How well do first-principles methods describe tetragonal YOCl (P4/nmm)?

Volume. Calculations give 17.21 Å³/atom with DFT-PBE, 17.13 Å³/atom with PET-OMat-S (machine-learned potential), 16.5 Å³/atom with vdW-DF-cx, 16.74 Å³/atom with rev-vdW-DF2, 16.74 Å³/atom with r2SCAN+D4, 16.9 Å³/atom with hybrid DFT (HSE06), 15.81 Å³/atom with DFT (LDA), 16.67 Å³/atom with vdW-DF3-opt2, 16.66 Å³/atom with r2SCAN+rVV10, 16.92 Å³/atom with DFT (r2SCAN), 17.7 Å³/atom with GAM, 17.31 Å³/atom with SevenNet-l3i5 (machine-learned potential), 17.05 Å³/atom with PET-MAD-S 1.6 (machine-learned potential) and 16.35 Å³/atom with DFT-PBEsol. Experiment gives 16.75 Å³/atom (diffraction).